Compound & Space group & System & Method & Result & measured \\
\hline
ScCuS2 & P3m1 & +1.6% uniaxial strain along [0001] & rev-vdW-DF2 & theoretical band gap 0.84 eV & unstrained ScCuS2 (P3m1): band gap 1.8 eV (optical absorption) \\
zinc-blende ZnS & F-43m & +1.2% biaxial strain in the (001) plane & DFT-PBEsol & bulk modulus B 77 GPa & unstrained ZnS (sphalerite, F-43m): bulk modulus 77.1 GPa (298 K, adiabatic) \\
trigonal LaAl$_{2}$Ge$_{2}$ & P-3m1, no. 164 & -1% uniaxial strain parallel to [0001] & DFT-r2SCAN & (ρλ)_c 78.92 10⁻¹⁶ Ω m²; E(ε) − E(0) 0.564 meV/atom; σ (uniaxial, tension positive) -0.961 GPa & - \\
tetragonal GaAlP$_{2}$ & P-4m2, no. 115 & ε$_{biax}$ = +2.4% in the (110) plane & DFT-PBEsol & cell volume per atom 20.7 Å³ per atom & - \\
monoclinic NbMo & P2$_{1}$/m, no. 11 & - & DFT-r2SCAN & D(E) averaged from about 0.2 eV below to about 0.2 eV above E$_{F}$ 0.614 states/eV per atom; average v$_{F}$ 6.564 10⁵ m/s; polycrystalline shear modulus in the Voigt-Reuss-Hill approximation 72.84 GPa; modulus of elasticity (Hill average) 196.9 GPa; direction-averaged Drude plasma frequency 7.827 eV; bulk resistivity × MFP, directional mean 6.946 10⁻¹⁶ Ω m² & - \\
trigonal CaCd$_{2}$P$_{2}$ & P-3m1, no. 164 & ε$_{biax}$ = +2.4% in the (0001) plane & DFT (LDA) & E(ε) − E(0) 11.00 meV/atom; average in-plane normal stress (+ tensile, − compressive) 3.496 GPa & - \\
2H-SnS2 & P-3m1 & -1% biaxial strain in the (0001) plane & PBE+D3(BJ) & cell volume per atom 22.2 Å³ per atom & - \\
Heusler TaNi$_{2}$Ga & - & - & DFT (LDA) & D(E) averaged from about 0.2 eV below to about 0.2 eV above E$_{F}$ 0.527 states/eV per atom; average v$_{F}$ 3.733 10⁵ m/s & - \\